Simulation summary

With rVV10, we obtain for SnWS₃Se [P3m1] ((0001) biaxial strain, ε_∥ = +2%, ε_⊥ = 0) a theoretical band gap E_g of 0.00 eV.
Calculations on SnSiO₄ [P2] with MACE-MPA-0 (machine-learned potential) (remark: without LO-TO splitting) yield a top zone-centre optical mode of 1002 cm-1.
With PBEsol, we obtain for PdAu [R-3m] (remark: doubtful) a DOS near E_F (about ±0.2 eV) of 0.651 states/eV per atom.
In experiments on PbSe (Fm-3m), the smallest direct gap is 0.29 eV (rocksalt, 300 K, direct). With r2SCAN+rVV10, we obtain for clausthalite (PbSe) a theoretical direct band gap of 0.564 eV.
With PBEsol, we obtain for PtAg [P-6m2] (uniaxial strain ∥ [0001]: +0.75%) an average transverse strain of -0.188 %.
Measurements on ZrTiO4 (alloy, Pbcn) at ambient pressure find a band gap of 3.65 eV (diffuse reflectance at room temperature). Calculations on ZrTiO₄ [P-4m2] (at 10 GPa) with GW (G0W0 from PBE) yield a theoretical band gap E_g of 3.90 eV.
With PBEsol, we obtain for Zr₂NbCN₂ [Pm] a crystallographic density D_x of 6.976 g cm⁻³, an average distance from each atom to its closest neighbor of 2.177 Å, a cell parameter a of 5.244 Å, a b of 2.993 Å, a c-axis length of 5.408 Å and a conventional unit cell angle β of 117.8 °.
With PBEsol, we obtain for FeAu7 [I4/mmm] (+2% uniaxial strain along [110]) a cell parameter a of 5.791 Å, a c-axis length of 7.909 Å, a crystallographic density D_x of 17.96 g cm⁻³, an average distance from each atom to its closest neighbor of 2.836 Å, a d_min(Fe–first shell) of 2.836 Å and a maximum first-shell Fe–neighbour separation r_max of 2.896 Å.
With PBE, we obtain for CeCu₂Ge₂ [I4/mmm] ((001) biaxial strain, ε_∥ = +2.25%, ε_⊥ = 0) an average distance from each atom to its closest neighbor of 2.643 Å, a d_min(Ce–first shell) of 3.267 Å and a maximum first-shell Ce–neighbour separation r_max of 3.325 Å.
When Ta (Im-3m) is measured, the bulk modulus is 194 GPa (bcc, ultrasonic measurement). With revPBE, we obtain for bcc Ta a B_0 of 189 GPa.
With PBE, we obtain for PtSi [P4/nmm] a Fermi-level density of states of 0.119 states/eV per atom.
With r²SCAN, we obtain for Nb3Mo3C4 [P4mm] (at 2.5 GPa) a DOS near E_F (about ±0.2 eV) of 0.457 states/eV per atom.
Calculations on RhSn [P6₃/mmc] with optB88-vdW yield a theoretical band gap E_g of 0.00 eV.
Calculations on YSi₂ [P6/mmm] (+2% biaxial strain parallel to (0001)) with PBEsol+SOC yield a DOS near E_F (about ±0.2 eV) of 0.593 states/eV per atom.
Calculations on zinc-blende SiGe [F-43m] with GFN1-xTB (tight binding) yield a VRH shear modulus G of 38.81 GPa, a VRH-averaged elastic modulus E of 99.55 GPa and a relative energy E_rel (reference: P3m1 structure) of -3.60 meV/atom.
With r²SCAN, we obtain for Li₄VCO₆ [C2] an average of the 3 shortest interatomic distances from the V site of 1.764 Å.
With LDA, we obtain for PtIr₇Ge₇Si [Cm] (remark: doubtful: it includes the strain energy of another functional's geometry) an enthalpy of formation of -0.42 eV per atom.
Calculations on EuZn₂PAs [P3m1] (shear strain of +3.6% between the [11-20] and [1-100] directions) with SevenNet-0 (machine-learned potential) yield an E(ε) − E(0) of 2.276 meV/atom and a σ_shear of 0.962 GPa.
With revPBE, we obtain for Sr2ZrNbO6 [P4/mmm] a theoretical band gap E_g of 0.00 eV.
With r²SCAN, we obtain for Li₂AgSb [Cmcm] (+0.8% biaxial strain parallel to (001)) an E(ε) − E(0) of 0.487 meV/atom and a mean biaxial stress (tension positive) of 0.463 GPa.
With LDA, we obtain for B₅AlN₆ [R3] (remark: doubtful: it includes the strain energy of another functional's geometry) an enthalpy of formation of -1.48 eV per atom.
Calculations on L12 Fe₃Ni [Pm-3m] with PBEsol yield a total magnetic moment per atom of 1.50 Bohr magnetons per atom.
With PET-OMAD-S+D3(BJ) (machine-learned potential), we obtain for BiSb₃Se₆ [R3m] an enthalpy of formation of -0.28 eV per atom.
With rev-vdW-DF2, we obtain for Cs₄ZrSnI₁₂ [R-3m] (+0.75% biaxial strain parallel to (11-20)) an effective mass of electrons of 0.45 m0.